Simulation summary

Formula & Symmetry & System & Method & Cell volume per atom [Å3/atom] & experiment \\
\hline
W$_{3}$Re & Pm$\bar{3}$n & - & MACE-MPA-0 (machine-learned potential) & 15.6 & - \\
Sc$_{6}$GaN$_{7}$ & Immm & ε$_{biax}$ = -0.5% in the (100) plane & DFT-PBEsol & 10.9 & - \\
Bi$_{2}$O$_{2}$Se & I4/mmm & - & MACE-MPA-0 (machine-learned potential) & 19.1 & volume = 18.49 Å³/atom (diffraction) \\
Mn$_{2}$Fe$_{3}$ & Fmmm & uniaxially strained by +2.4% along [010] & MEAM (force field) & 12.1 & - \\
PtAgCu$_{4}$ & Pm & ε$_{biax}$ = -0.5% in the (001) plane & EAM (force field) & 13.0 & - \\
Mg$_{2}$AsCl & R3m & - & DFT-PBEsol & 25.9 & - \\
LiLaTi$_{2}$O$_{6}$ & I$\bar{4}$2m & at 1.5 GPa & PET-OMat-S (machine-learned potential) & 11.4 & - \\
α-NiS & P63/mmc & - & CHGNet 0.3.0 (machine-learned potential) & 13.3 & volume = 13.60 Å³/atom (diffraction) \\
PdNiSi & F$\bar{4}$3m & - & DFT-PBEsol & 14.1 & - \\
GaAl$_{4}$As$_{4}$Sb & R3m & ε$_{biax}$ = -2.4% in the (0001) plane & DFT-PBE & 24.0 & - \\
Ag$_{3}$Cu$_{3}$SnSb & Pmm2 & - & PET-OMat-S (machine-learned potential) & 17.3 & - \\
GeSb$_{2}$Se$_{2}$Te$_{2}$ & R3m & uniaxially strained by -1% along [11$\bar{2}$0] & rev-vdW-DF2 & 28.4 & - \\